First-principles data

Crystal  Space group  System  Theory  Remark  Mean atomic volume [Å³ per atom]  experiment
GaBNP  Pmc2<sub>1</sub>, no. 26  -  MACE-MPA-0 (machine-learned potential)  -  12.1  -
BaRu<sub>2</sub>GeAs  I4mm, no. 107  -  HSE06  -  20.8  -
niobium ruthenium oxide (NbRuO<sub>4</sub>)  Cmmm, no. 65  -  AM05  -  11.2  -
scandium aluminum nitride (Sc<sub>3</sub>Al<sub>2</sub>N<sub>5</sub>)  R-3m, no. 166  +2% biaxial strain in the (0001) plane  r²SCAN-L  -  10.4  -
V-Pt-Ga compound VPtGa  F-43m, no. 216  -  r2SCAN  -  16.7  -
lithium rhodium antimonide (Li<sub>2</sub>RhSb)  F-43m, no. 216  -  r²SCAN-L  -  15.2  -
LaMo<sub>2</sub>Si<sub>2</sub>N  I4/mmm, no. 139  -  HISS  -  16.6  -
Ti2CuAl  P4/mmm  -  PET-OMat-S (machine-learned potential)  -  15.2  -
yttrium rhodium copper silicide (YRhCuSi<sub>2</sub>)  I-4m2, no. 119  -  HSE06  -  16.0  -
Mg-Y-Ni compound MgY<sub>2</sub>Ni<sub>2</sub>  Immm, no. 71  at 1.5 GPa  PET-OMat-S (machine-learned potential)  -  19.6  -
Sc4Zr  I4/m  -  HISS  -  25.1  -
tungsten titanium nitride (WTiN)  P2/m, no. 10  -  r2SCAN  -  12.1  -
Ge<sub>2</sub>Si  P-3m1, no. 164  +1.5% biaxial strain in the (0001) plane  Tersoff (force field)  -  22.2  -
cesium lead oxide (Cs<sub>2</sub>PbO<sub>3</sub>)  Cmc2<sub>1</sub>, no. 36  -  r²SCAN+rVV10+SOC  doubtful  22.0  -
HfRhNiCu  Pmmm  +1.6% biaxial strain in the (001) plane  WC  -  13.8  -
titanium hafnium nitride (TiHfN<sub>2</sub>)  R-3m, no. 166  -  r2SCAN  -  10.6  -
lanthanum silver aluminum germanide (La<sub>3</sub>AgAl<sub>3</sub>Ge<sub>2</sub>)  P-62m, no. 189  -  PBEsol  -  22.5  -
rhombohedral NaRhF6  R-3, rhombohedral  -  rMS-RPBEl  doubtful: it relaxed to a cell whose proportions differ from the given one's by over 8%  18.3  -
strontium aluminum fluoride (SrAlF<sub>6</sub>)  Fm-3m, no. 225  +1.2% biaxial strain in the (001) plane  HSE06  -  19.1  -
Mg2Zn3Se4Te  R3m  -1.2% uniaxial strain along [1-100]  HSE06  -  25.6  -
tantalum ruthenium carbide (TaRuC)  P-62m, no. 189  -  MS0  -  11.6  -
gallium nitride (GaN)  P4<sub>2</sub>/mnm, no. 136  -  PET-OMAD-S (machine-learned potential)  -  11.9  GaN (P63mc): volume = 11.52 Å³/atom (diffraction)
monoclinic Sb2SeSTe  Cc, monoclinic  -  r2SCAN  -  33.6  -
lithium strontium oxide (Li<sub>2</sub>SrO<sub>2</sub>)  P-3m1, no. 164  -  PBEsol+D3  -  11.7  -
Sr-Au-Ga compound Sr<sub>2</sub>Au<sub>3</sub>Ga  Pmm2, no. 25  -  MS0  -  25.3  -
cadmium lead zinc selenide (CdPb<sub>2</sub>Zn<sub>2</sub>Se<sub>5</sub>)  R3m, no. 160  -  r2SCAN  -  29.7  -
Ag<sub>2</sub>ZnSnSe<sub>3</sub>S  Cm, no. 8  -  PET-MAD-S 1.6 (machine-learned potential)  -  25.4  -
zirconium molybdenum sulfide (ZrMoS<sub>4</sub>)  Cm, no. 8  -  LDA  -  18.2  -
Sr<sub>2</sub>CdO<sub>2</sub>ClBr  I4mm, no. 107  -  r2SCAN  -  20.8  -
Mg4NiRh  Cmmm  -2% biaxial strain in the (010) plane  HSE06  -  16.4  -
Fe  Fm-3m  at 7.5 GPa  vdW-DF2  doubtful  10.6  Fe (Fm-3m) at ambient pressure: volume = 11.58 Å³/atom (diffraction)
Sb<sub>4</sub>O<sub>7</sub>  P-1, no. 2  -  LDA  -  13.9  -